First-principles data

formula & symmetry & case & method & remark & result & observed \\
\hline
monoclinic CrMn2I6 & No. 12 & - & rev-vdW-DF2 & - & highest spin magnetic moment among all atomic sites 4.329 Bohr magnetons & - \\
triclinic Ga2Al2Te5Se & No. 1 & - & r2SCAN & - & calculated lowest direct bandgap 1.445 eV & - \\
L12 Cu3Ag & No. 221 & - & PET-OMat-S (machine-learned potential) & - & polycrystalline longitudinal elastic wave velocity vl 4.329 km/s; transverse acoustic velocity vT in polycrystalline form 2.026 km/s; θD^el 286.6 K & - \\
Ti2Ir3Ru3 & P-3m1 & - & PBEsol & - & stiffness matrix element C33 452.3 GPa; stiffness matrix element C44 115.6 GPa; νH 0.316; polycrystalline longitudinal elastic wave velocity vl 5.566 km/s; transverse acoustic velocity vT in polycrystalline form 2.885 km/s; θD^el 398.9 K & - \\
orthorhombic Ba2Au3Ge & No. 44 & - & PBEsol & - & calculated VBM–CBM gap 0.00 eV & - \\
natrochalcite-type RbH3Cu2S2O10 & - & - & r2SCAN & not the ground state & calculated density 3.691 g/cm³; average nearest-neighbor distance 1.477 Å; lattice parameter a 8.995 Å; length of lattice vector b 6.286 Å; unit-cell edge length c 7.837 Å; lattice angle β of the conventional cell 116.8 ° & a = 9.005, b = 6.305, c = 7.802 Å (diffraction, on the paper's own axes) \\
rhombohedral In3Al2N5 & No. 166 & - & PBEsol & - & mean atomic volume 10.9 A^3/atom & - \\
In4NSb3 & I222 & - & PET-OMat-S (machine-learned potential) & - & ΔEf 0.23 eV/atom & - \\
trigonal LuScTe2 & No. 164 & - & PBEsol & - & calculated density 7.806 g/cm³; average nearest-neighbor distance 2.910 Å; lattice parameter a 4.071 Å; unit-cell edge length c 28.16 Å; average nearest-neighbor distance at the 6-coordinate Te site 2.938 Å & - \\
cubic GeTiO3 & - & - & TM & - & median optical transition energy E_med 4.455 eV & - \\
Li2InAsI6 & R-3 & - & PBEsol & - & ΔEf -0.84 eV/atom & - \\
monoclinic antimony(III) oxide (Sb2O3) & No. 11 & at 6 GPa & r2SCAN+D3(BJ) & doubtful & hole eff. mass (directional harmonic avg.) 0.820 m_e & - \\
orthorhombic Pb5Ge2Sn3 & No. 44 & - & N12 & - & ΔEf 0.28 eV/atom & - \\
orthorhombic TiSe5 & No. 63 & at 0.5 GPa & r2SCAN+D3(BJ) & - & lattice parameter a 3.554 Å; length of lattice vector b 13.26 Å; unit-cell edge length c 12.09 Å; calculated density 5.162 g/cm³; average nearest-neighbor distance 2.489 Å; minimum first-shell distance around Se 2.331 Å & - \\
tetragonal Ir3Co2 & No. 139 & - & LDA & - & magnetic moment 0.40 μB/atom & - \\
Ca2MgPt4Al3 & P-4m2 & - & MACE-MPA-0 (machine-learned potential) & - & stiffness matrix element C44 28.97 GPa; νH 0.377; polycrystalline longitudinal elastic wave velocity vl 3.732 km/s; transverse acoustic velocity vT in polycrystalline form 1.660 km/s; θD^el 207.3 K & - \\
monoclinic C2N4O4Se3 & No. 15 & - & r2SCAN+D3(BJ) & - & mean atomic volume 16.0 A^3/atom & - \\
hexagonal zinc telluride (ZnTe) & No. 186 & (0001) in-plane biaxial strain of +2%, no out-of-plane cell relaxation & r2SCAN & - & average in-plane stress (σxx + σyy)/2 (tensile > 0) 2.216 GPa & - \\
ThSi2-type yttrium disilicide & - & - & HSE06 & - & density of electronic states g(E) within roughly 0.2 eV on either side of the Fermi level 0.272 states/eV per atom & - \\
Ba2PdTe & R-3m & - & HSE06 & - & ΔEf -1.26 eV/atom & - \\
ScZrBi & P4/nmm & - & PBEsol & - & stiffness matrix element C33 158.1 GPa; stiffness matrix element C44 27.39 GPa; νH 0.344 & - \\
rhombohedral NaUSe4 & No. 166 & - & PBEsol & - & mean atomic volume 24.9 A^3/atom & - \\
Mn2FePtPd2 & P4mm & - & MS-PBEl & not the ground state & reflectance at 589 nm 55.30 %; n(589 nm) 2.422; k at 589 nm 3.157; n(193 nm) 1.084; k at 193 nm 1.769 & - \\
K2SnAs2 & Ibam & - & PET-MAD-S 1.6 (machine-learned potential) & without LO-TO splitting & highest Γ-point phonon frequency 230 cm^-1 & - \\
orthorhombic BaEr2PdO5 & No. 71 & - & BEEF-vdW & doubtful: the cell isn't fully relaxed & ΔEf -2.43 eV/atom & - \\
tetragonal Cs2K3AuO2Te & No. 115 & at the lattice parameters of K3Rb2AuO2Te & LDA & - & electron effective mass 1.09 m_e & - \\
Tl2PdHg2Cl8 & C2/m & - & r2SCAN+rVV10 & - & lattice parameter a 11.29 Å; length of lattice vector b 6.632 Å; unit-cell edge length c 9.571 Å; calculated density 5.874 g/cm³; average nearest-neighbor distance 2.464 Å; lattice angle β of the conventional cell 108.7 ° & a = 11.358 Å (on the paper's own axes) \\
CoPt2Cu2Al & Fmm2 & at 12 GPa & r2SCAN & doubtful: the cells may be in different spin or electronic states, so their differences needn't come from the stated change & magnetic moment 0.30 μB/atom & - \\
hexagonal CaAu2 & No. 191 & - & PET-OMat-S (machine-learned potential) & - & mean atomic volume 23.2 A^3/atom & CaAu2 (Imma): volume 21.88 Å³/atom (diffraction) \\
orthorhombic Ir6LiAl5 & No. 65 & - & LDA & - & density of electronic states g(E) within roughly 0.4 eV on either side of the Fermi level 0.208 states/eV per atom & - \\
rhombohedral copper metasilicate (CuSiO3) & No. 161 & - & MACE-MPA-0 (machine-learned potential) & - & Voigt–Reuss–Hill shear modulus 100.2 GPa; polycrystalline Young's modulus (Hill) 262.3 GPa; stiffness matrix element C11 428.0 GPa; stiffness matrix element C12 199.4 GPa; stiffness matrix element C13 118.0 GPa; stiffness matrix element C33 358.8 GPa & - \\
tetragonal Ti3Pt4 & No. 139 & - & HSE12s & - & calculated VBM–CBM gap 0.00 eV & - \\